formula, symmetry, system, method, V/N [Å3/atom], lab value
orthorhombic GeTi2O6, "C222, No. 21", -, SevenNet-l3i5 (machine-learned potential), 19.2, -
monoclinic Li2Ga2Se3S, "Cm, No. 8", biaxially strained by +2% in the (001) plane, PET-MAD-S 1.6 (machine-learned potential), 22.9, -
tetragonal K3Ta2NbO9, "P4/mmm, No. 123", biaxially strained by +2% in the (110) plane, DFT (PBEsol), 13.0, -
rhombohedral Al2S3, "R-3c, No. 167", biaxially strained by -3% in the (0001) plane, DFT (PBEsol), 16.4, -
orthorhombic VMoSi2, "Pmmm, No. 47", -, PET-MAD-S 1.6 (machine-learned potential), 13.4, -
TiSi2C3, P3m1, -, DFT (PBE), 11.4, -
rock-salt LaSb, Fm-3m, +0.5% biaxial strain in the (001) plane, DFT (PBEsol), 34.6, unstrained LaSb (Fm-3m): volume = 34.17 Å³/atom (diffraction)
tetragonal ordered Mg0.5Zn0.5O, "P4/mmm, No. 123", biaxially strained by +3% in the (001) plane, PET-OMat-S+D3(BJ) (machine-learned potential), 10.0, -
tetragonal SrNi2As2, "I4/mmm, No. 139", biaxially strained by +1.2% in the (001) plane, DFT (PBE), 18.3, -
Al3InP4, Amm2, Imm2 order, DFT (PBE), 22.1, -
half-Heusler TiNiSn, -, biaxially strained by +1.5% in the (001) plane, rev-vdW-DF2, 18.0, unstrained TiNiSn (F-43m): volume = 17.47 Å³/atom (diffraction)
trigonal HfSiC2, "P3m1, No. 156", -1% uniaxial strain parallel to [0001], AM05, 12.9, -
orthorhombic ZrVSiGe, "Pmm2, No. 25", -, PET-MAD-S 1.6 (machine-learned potential), 16.3, -
CdP4, P21/c, +1.5% uniaxial strain along [001], SevenNet-0 (machine-learned potential), 21.0, unstrained CdP4 (P21/c): volume = 20.67 Å³/atom (diffraction)
NaCuSe, P4/nmm, +2% uniaxial strain along [110], r2SCAN meta-GGA, 18.9, unstrained NaCuSe (P4/nmm): volume = 19.11 Å³/atom (diffraction)
ZrCr2N3, Immm, -, DFT (PBE), 10.1, -